TASK run on SnSb3 [#166], +1% uniaxial strain along [11-20] finished: mean density of states in a window of roughly ±0.2 eV centred on E_F = 0.252 states/eV per atom
vdW-DF2 run on ZnPb2S2Se [#5] finished: modulus of rigidity (Hill average) = 14.34 GPa, Young's modulus E in the Hill approximation = 37.27 GPa, polycrystalline Poisson's ratio ν (Hill average) = 0.300, longitudinal sound velocity v_l (polycrystalline) = 2.884 km s⁻¹, shear sound speed (polycrystalline) = 1.543 km s⁻¹
DFT (PBEsol) run on Zr6CuSn [#200], +2% uniaxial strain along [111] finished: cell volume per atom = 20.5 Å³/atom
DFT (r2SCAN) run on Ni3N [P6322], -1% uniaxial strain along [11-20] finished: mean density of states in a window of roughly ±0.2 eV centred on E_F = 0.567 states/eV per atom, strain-induced change in total energy = 0.618 meV/atom, tension-positive uniaxial stress = -1.965 GPa
hybrid DFT (HSE06) run on LaLuSi2 [#38] finished: bulk modulus K = 84 GPa
GW (G0W0@r2SCAN) run on Ba2HfOS3 [#71], -1% biaxial strain in the (001) plane finished: calculated lowest direct bandgap = 3.026 eV
DFT (LDA) run on Sn2Pb2HgTe5 [Cm] finished: mean density of states in a window of roughly ±0.2 eV centred on E_F = 0.166 states/eV per atom
PET-OMAD-S (machine-learned potential) run on Sn2Si2SbPAs2 [#5] finished: cell volume per atom = 24.3 Å³/atom
DFT (r2SCAN) run on strontium aluminum tantalate [#123], started as P4/mmm (form 2) finished: heat of formation = -3.35 eV atom⁻¹
v2-sregTM run on Cs2BaCd2S4 [#12] (remark: doubtful) finished: hole conductivity effective mass (directional harmonic mean) = 1.109 m₀
SG4 run on Cu9In2Ge [I4/mmm], I4/mmm order with 56% unlike pairs (remark: doubtful: it includes the strain energy of another functional's geometry) finished: energy relative to the P4/mmm ordering = 3.939 meV/atom
HSE06+D3 run on GeClF3 [#36], at 3 GPa finished: calculated lowest direct bandgap = 6.245 eV
DFT (r2SCAN) run on rock salt yttrium monosulfide [#225] finished: cell volume per atom = 21.1 Å³/atom; vs measured: volume = 20.65 Å³/atom (diffraction)
DFT (PBEsol) run on Mg2SiS4 [#164], +2% uniaxial strain along [11-20] finished: average electron effective mass = 0.32 m₀
hybrid DFT (HSE06) run on zinc silicate-V finished: calculated band gap = 4.15 eV; vs measured: Zn2SiO4 (willemite, R-3): band gap = 5.4 eV
DFT (PBEsol) run on FeNi2Au [#166], -1.5% biaxial strain in the (0001) plane finished: total magnetic moment per atom = 0.96 μB/atom
DFT (LDA) run on MoReS3Se [#156], at 2 GPa finished: mean density of states in a window of roughly ±0.2 eV centred on E_F = 0.608 states/eV per atom, largest single-site spin moment (m_max) = 0.001 Bohr magnetons
PBEsol+DMFT run on PbRhO3 [#194] finished: maximum long-time d-shell magnetic moment in the paramagnetic phase = 0.208 Bohr magnetons, max. instantaneous d moment = 1.360 Bohr magnetons, quasiparticle mass renormalisation = 1.173
PET-OMAD-S (machine-learned potential) run on Cd3GeS3Te [#38] finished: cell volume per atom = 25.2 Å³/atom
BLYP run on ZrIr6Al [P4/mmm], -2% uniaxial strain along [001] finished: mean density of states in a window of roughly ±0.2 eV centred on E_F = 0.805 states/eV per atom
DFT (PBEsol) run on ZnWSe4 [#13] finished: density = 7.148 g/cm³, average nearest-neighbor distance ⟨d_NN⟩ = 2.435 Å, lattice parameter along the a axis = 5.637 Å, cell parameter along the b axis = 7.543 Å, lattice constant c = 6.175 Å, lattice parameter β (conventional cell) = 90.78 °
hybrid DFT (HSE06) run on Hf7AlC2N2 [#25], +3% biaxial strain in the (001) plane finished: mean density of states in a window of roughly ±0.4 eV centred on E_F = 0.356 states/eV per atom
DFT (r2SCAN) run on Mg4CdHgS6 [#10] finished: average electron effective mass = 0.30 m₀
MACE-MPA-0 (machine-learned potential) run on Sn4C2AsSe [#187] finished: bulk modulus K = 95 GPa
r2SCANh run on In5AlP4Sb2 [#156] finished: calculated lowest direct bandgap = 0.180 eV
PET-OMat-S (machine-learned potential) run on W4PtGaS8 [#216] finished: cell volume per atom = 18.6 Å³/atom
SevenNet-0+D3(BJ) (machine-learned potential) run on NaLi3O4 [#1], P1 order finished: bulk modulus K = 60 GPa
MACE-MPA-0 (machine-learned potential) run on NiGe3S4 [#47] finished: modulus of rigidity (Hill average) = 30.81 GPa, Young's modulus E in the Hill approximation = 81.71 GPa, polycrystalline Poisson's ratio ν (Hill average) = 0.326, longitudinal sound velocity v_l (polycrystalline) = 5.109 km s⁻¹, shear sound speed (polycrystalline) = 2.596 km s⁻¹, θ_D from elastic constants = 328.2 K
hybrid DFT (HSE06) run on yttrium titanium tantalate [#163] finished: calculated lowest direct bandgap = 5.085 eV
DFT (r2SCAN) run on post-aragonite calcium carbonate, at 2 GPa (remark: doubtful) finished: average electron effective mass = 1.81 m₀
DFT (PBEsol) run on Mg6TiO8 [Fm-3m], -1% uniaxial strain along [001] finished: calculated band gap = 3.64 eV
hybrid DFT (HSE06) run on Mo2Al3 [I4/mmm], at 1.5 GPa finished: cell volume per atom = 15.1 Å³/atom